{"formula": "O3-NaScO2", "sg": "R-3m", "case": "-1.5% biaxial strain in the (0001) plane", "xc": "PBE", "energy relative to the unstrained cell [meV/atom]": 5.643, "mean in-plane stress, positive in tension [GPa]": -4.973}
{"formula": "Ruddlesden-Popper Sr2SnO4", "sg": "I4/mmm", "xc": "WC", "hole mass (harmonic mean over directions) [m_e]": 1.357}
{"formula": "Al3 As1 Sb2", "sg": "Imm2", "xc": "RPBE", "remark": "without LO-TO splitting", "highest zone-center phonon frequency [cm⁻¹]": 331}
{"formula": "ordered Zr0.5Hf0.5O2", "sg": "P-4m2", "case": "+1% biaxial strain in the (001) plane", "xc": "PBEsol", "lattice constant a [Å]": 3.605, "lattice constant c [Å]": 5.134, "density [g/cm³]": 8.306, "mean distance to the nearest neighbour [Å]": 2.077, "shortest distance from O to its first shell of neighbours [Å]": 2.071, "longest distance from O to its first shell of neighbours [Å]": 2.082}
{"formula": "beta-Zr", "xc": "PBE", "density of states within about 0.2 eV of the Fermi level [states/eV per atom]": 1.753, "mean Fermi velocity [10⁵ m/s]": 3.870}
{"formula": "Al", "sg": "Fm-3m", "xc": "MEAM (force field)", "shear modulus (Hill average) [GPa]": 29.37, "Young's modulus (Hill average) [GPa]": 78.46, "elastic constant C11 [GPa]": 114.6, "elastic constant C12 [GPa]": 62.05, "elastic constant C44 [GPa]": 31.65, "Poisson's ratio (Hill average)": 0.336, "experiment": "shear modulus 25 GPa, Young's modulus 69 GPa (bulk), C11 107 GPa (single crystal, 300 K), C12 62 GPa (fcc), C44 28.5 GPa (single crystal, 293 K, ultrasonic), Poisson's ratio 0.35 (fcc)"}
{"formula": "Ga1 In1 O3", "sg": "Cm", "xc": "LDA", "remark": "doubtful", "hole mass (harmonic mean over directions) [m_e]": 2.410}
{"formula": "Hf1 O8 Ti2 V1", "sg": "Pm", "xc": "BLYP", "net magnetic moment [μB per atom]": 0.08}
{"formula": "Co3 Ge2 Si1 Ti3", "sg": "P-6", "case": "+1.5% biaxial strain in the (10-10) plane", "xc": "PBE", "density of states within about 0.2 eV of the Fermi level [states/eV per atom]": 0.767, "spin polarisation near the Fermi level [%]": 5.75, "largest spin moment on one atom [μB]": 0.147, "energy relative to the unstrained cell [meV/atom]": 4.867, "mean in-plane stress, positive in tension [GPa]": 4.317}
{"formula": "rock-salt RbCl", "sg": "Fm-3m", "xc": "PBE", "volume [Å³ per atom]": 37.5, "experiment": "volume 35.63 Å³/atom (diffraction)"}
{"formula": "matlockite-type BaFCl", "sg": "P4/nmm", "case": "at 2 GPa", "xc": "PBEsol+D3", "volume [Å³ per atom]": 21.5, "experiment": "BaFCl (P4/nmm) at ambient pressure: volume 23.56 Å³/atom (diffraction)"}
{"formula": "Nb5 Ru7 Ti1 W1", "sg": "Amm2", "xc": "PET-OMat-S (machine-learned potential)", "formation energy [eV per atom]": -0.18}